1. NaLiMn2Cl6 (space group R3): GGA-PBEsol (remark: doubtful) electron effective mass m* 5.55 m_e
2. tetragonal RbMgBi (space group P4/nmm), (100) face, 9.9 Å thin film: r²SCAN surface energy per unit area 0.39 J/m2
3. Mg3YCu3, (0001)-oriented slab, thickness: approx. 9 Å, indexing: ordered cell, substitution: Cd for outermost Mg: HSE06 calculated energy band gap 0.00 eV
4. SrInAlTe4, (100)-oriented slab, thickness: approx. 12 Å, indexing: ordered cell, substitution: S for outermost Te: v2-sregTM electron affinity χ 4.01 eV
5. trigonal Co3Pt2NiSi3 (space group P3m1): r2SCAN-L electronic DOS in a window of about ±0.4 eV centered on the Fermi energy 0.666 states/eV per atom
6. platinum, substitutional Fe impurity, 1-in-27 replacement: rev-vdW-DF2 (remark: doubtful) electronic DOS in a window of about ±0.4 eV centered on the Fermi energy 1.410 states/eV per atom, net μ_spin per cell 5.231 Bohr magnetons
7. tetragonal ZrPd14Sn (space group P4/mmm), neutral Pd vacancy defect (site 1 of 5), cell size N_atoms = 32: GGA-PBEsol electronic DOS in a window of about ±0.4 eV centered on the Fermi energy 1.009 states/eV per atom
8. orthorhombic Hg4SeTe3 (space group Pmn21), P dopant on a Se site, 1-in-4 replacement: mBEEF (remark: doubtful: it includes the strain energy of another functional's geometry) substitutional energy 1.21 eV
9. K2AuBr4 (space group P4/mmm): r2SCAN+D3(BJ) electronic DOS in a window of about ±0.4 eV centered on the Fermi energy 0.300 states/eV per atom
10. triclinic NaPSe3 (space group P-1), (100) face, 17.6 Å thin film: SG4 electron affinity χ 4.11 eV
11. orthorhombic samarium scandate (space group Pnma), (100) face, 5.7 Å thin film: HISS electron affinity χ 2.15 eV
12. tetragonal TiRh2Si (space group I4/mmm): HSE12s+SOC electronic DOS in a window of about ±0.2 eV centered on the Fermi energy 0.102 states/eV per atom
13. Ti4Nb3 (space group P21/m), neutral Ti-on-Nb antisite (site 2 of 3), 28-atom cell, Nb-rich: r²SCAN energy of formation -0.03 eV
14. rhombohedral Ga7P6As (space group R3m), neutral antisite Ga on the P sublattice (site 1 of 6), 42-atom supercell, elemental reference states: BEEF-vdW (remark: doubtful: it includes the strain energy of another functional's geometry) energy of formation 2.64 eV
15. monoclinic Rb4Hg2O (space group C2/m), (010) face, 4.2 Å thin film: GGA-PBEsol surface energy per unit area 0.16 J/m2
16. rhombohedral TlCu2InCl6 (space group R-3), Al dopant on an In site, 1-in-4 replacement: HSE06 calculated max. energy gap near E_F 2.888 eV, calculated highest occupied to lowest unoccupied eigenvalue gap 2.888 eV
17. orthorhombic Zr8Zn4In3Ga (space group Immm): MACE-MPA-0 (machine-learned potential) Debye temperature from elastic constants 294.1 K
18. hexagonal U3Ru2RhSn3 (space group P-6): r²SCAN (remark: doubtful) atomic volume 21.0 Å3/atom
19. rhombohedral RbScTe2 (space group R3m), Se dopant on a Te site (site 2 of 2), 1-in-14 replacement: r²SCAN lattice parameter a 4.300 Å, unit-cell parameter c 25.51 Å, mean distance between the dopant and its 3 nearest neighbours 2.772 Å, lattice volume change on a per-atom basis -1.368 %
20. rhombohedral MgHfAs2 (space group R3m): PET-OMAD-S (machine-learned potential) (remark: without LO-TO splitting) highest Γ-point phonon frequency 238 cm-1
21. tetragonal Ir6InAl (space group P4/mmm), neutral antisite Al on the Ir sublattice (next to 4 Al and 8 Ir), cell size N_atoms = 32: r²SCAN electronic DOS in a window of about ±0.4 eV centered on the Fermi energy 0.904 states/eV per atom
22. Fe4Co6NiPd5 (space group P-1): GGA-PBEsol net magnetic moment μ 1.46 μ_B/atom
23. Hf2TaS4Se2 (space group P-3m1): rVV10 electronic DOS in a window of about ±0.4 eV centered on the Fermi energy 0.311 states/eV per atom, Hill shear modulus 25.91 GPa, VRH Young's modulus 64.03 GPa, elastic tensor component C11 131.8 GPa, elastic tensor component C12 27.64 GPa, elastic tensor component C13 11.75 GPa
24. rhombohedral Ni2CuAl2 (space group R3m), neutral antisite Ni on the Cu sublattice, cell size N_atoms = 35: LDA electronic DOS in a window of about ±0.4 eV centered on the Fermi energy 0.579 states/eV per atom
25. MgZrN2, (001)-oriented slab, thickness ≈ 11 Å, indexed as {11-20} in the underlying hexagonal cell: HSE06 electron affinity χ 1.65 eV
26. YGe2 (space group Fddd): GGA-PBEsol atomic volume 21.1 Å3/atom
27. tetragonal ReCr2O6 (space group P42/mnm): PBEsol+U net magnetic moment μ 0.78 μ_B/atom
28. orthorhombic Ba2ZnBi2 (space group Ibam): r²SCAN atomic volume 38.0 Å3/atom; vs measured: volume = 36.96 Å³/atom (200 K, diffraction)
29. orthorhombic Fe4Co3PtNi2 (space group Amm2), (010) face, 7.2 Å thin film: GGA-PBEsol electronic DOS in a window of about ±0.2 eV centered on the Fermi energy 1.101 states/eV per atom, spin polarization near the Fermi level -61.19 %, highest spin moment of any atom 2.976 Bohr magnetons
30. TiMo2Si5Ge (space group C2): PET-OMat-S (machine-learned potential) atomic volume 14.0 Å3/atom
31. Ca2Ir4ZnGe3 (space group P-4m2), neutral Ge-on-Ir antisite (site 2 of 3), 30-atom cell: GGA-PBEsol electronic DOS in a window of about ±0.4 eV centered on the Fermi energy 0.420 states/eV per atom
32. tetragonal Ti2RuNiSb2 (space group I-42d), (110) face, 8.5 Å thin film: HISS calculated minimum direct band gap 0.881 eV